Simulation summary

## C2CoN2SSe (#8)
vdW-DF2 results
remark: doubtful
cell volume per atom: 17.6 Å^3/atom

## GeNaP (#186)
PET-OMat-S (machine-learned potential) results
cell volume per atom: 22.2 Å^3/atom

## HfMnTi4 (#12), biaxial ε_∥ = -3.6%, (001) plane
DFT-HSE06 results
cell volume per atom: 15.8 Å^3/atom

## C2HfN2Zr3 (#65)
DFT-HSE06 results
cell volume per atom: 12.3 Å^3/atom

## InS3Si (#162), biaxial ε_∥ = +1%, (0001) plane
DFT (LDA) results
cell volume per atom: 21.1 Å^3/atom

## Mg4SSe2Te (#160)
PET-OMat-S (machine-learned potential) results
cell volume per atom: 27.7 Å^3/atom

## CsScS2 (P63/mmc), -3% uniaxial strain along [1-100]
DFT-PBEsol results
cell volume per atom: 24.5 Å^3/atom

## LaPtZn (#129)
MACE-MPA-0 (machine-learned potential) results
cell volume per atom: 22.0 Å^3/atom

## C5Si4Ti (#44)
PET-OMAD-S (machine-learned potential) results
cell volume per atom: 10.9 Å^3/atom

## Ba2BiSbO6 (C2/m)
r2SCAN+D3(BJ)-ATM+SOC results
cell volume per atom: 15.6 Å^3/atom
experiment: volume = 15.54 Å³/atom (diffraction)

## Br2IK (#166)
DFT-r2SCAN results
cell volume per atom: 48.7 Å^3/atom

## Al5P2As3 (I-4m2)
DFT (LDA) results
cell volume per atom: 21.4 Å^3/atom